BaCu2Sn2 in C2/m / r2SCAN meta-GGA / formation enthalpy: -0.38 eV/atom
LiY2C3O9F in P-6m2 / HSE06 hybrid DFT / computed energy gap: 6.06 eV
TiRhAl in P6_3/mmc / HISS / frequency of the lowest Γ-point optical mode (negative values denote imaginary frequencies): -29.78 cm-1
Co2HfSi2 in I4/mmm, (110) plane strained biaxially by +2% / GGA-PBEsol / mean atomic volume: 13.4 Å3/atom
InGa4As5 in R3m / DD-PBE0+SOC / computed smallest direct gap: 0.271 eV; vs measured: Ga0.8In0.2As (alloy, F-43m): band gap 1.13 eV (film, 300 K, direct; epitaxial single crystal on (100) GaAs, n = 1e17-1e18 cm-3, electroreflectance)
Ba2CdF6 in P-3m1, keeping the Ba2MgF6 lattice / r2SCAN meta-GGA / mean nearest-neighbour (NN) spacing: 2.257 Å / average of the 6 shortest interatomic distances from the Cd site: 2.150 Å
HfZrSn2S8 in I-4m2 / r2SCAN+SOC / computed smallest direct gap: 1.442 eV
Y4C2SSe in P-6m2 / GGA-PBEsol / frequency of the lowest Γ-point optical mode (negative values denote imaginary frequencies): 67.17 cm-1
Hf2IrAg in P4/mmm / GGA-PBEsol / formation enthalpy: -0.42 eV/atom
WIr in Cmmm / WC / N(E) within ~0.2 eV of EF: 0.724 states/eV per atom / ⟨vF⟩: 4.091 10⁵ m/s
NaSnH in Ama2 / PET-OMAD-S (machine-learned potential) / formation enthalpy: -0.12 eV/atom
TiSe2 in P6_3mc / rVV10 / mean atomic volume: 22.8 Å3/atom; vs measured: TiSe2 (P-3m1): volume 21.80 Å³/atom (diffraction)
WPtAg in P4/nmm, -1.2% biaxial strain in the (001) plane / HSE06 hybrid DFT / frequency of the lowest Γ-point optical mode (negative values denote imaginary frequencies): 43.55 cm-1
Mg2Pb2PAs3 in C2 / PET-OMAD-S (machine-learned potential) / formation enthalpy: -0.07 eV/atom
Mg2MnHgTe4 in P3m1, keeping the Mg2CdHgTe4 lattice / TASK / largest local magnetic moment (spin contribution): 4.582 μ_B
zinc-blende InBi / GGA-PBEsol / bulk modulus K: 36 GPa
CaCuAl in P-62m / PET-MAD-S 1.6 (machine-learned potential) / frequency of the lowest Γ-point optical mode (negative values denote imaginary frequencies): 89.10 cm-1
GaAl4Sb5 in Cm / PET-OMat-S+D3(BJ) (machine-learned potential) / bulk modulus K: 53 GPa
Ag3Sn in Pm-3m / mBEEF / N(E) within ~0.4 eV of EF: 0.317 states/eV per atom
Al2B4N3P3 in C222, ε_[100] = +1.5%, uniaxial / GGA-PBEsol / mean atomic volume: 10.2 Å3/atom
Sr4GeTeI2 in P2/m, +3% uniaxial strain along [100] / PET-OMAD-S (machine-learned potential) (remark: without LO-TO splitting) / highest Γ-point phonon frequency: 158 cm-1
TaNb2Si2C5 in P3m1 / HSE06 hybrid DFT / N(E) within ~0.2 eV of EF: 0.194 states/eV per atom
1T-VSe2 in P-3m1, ε_[0001] = -2%, uniaxial / DFT-LDA (remark: doubtful) / mean atomic volume: 17.9 Å3/atom
Y5Ag in P4/mmm / HSE06 hybrid DFT / computed energy gap: 0.00 eV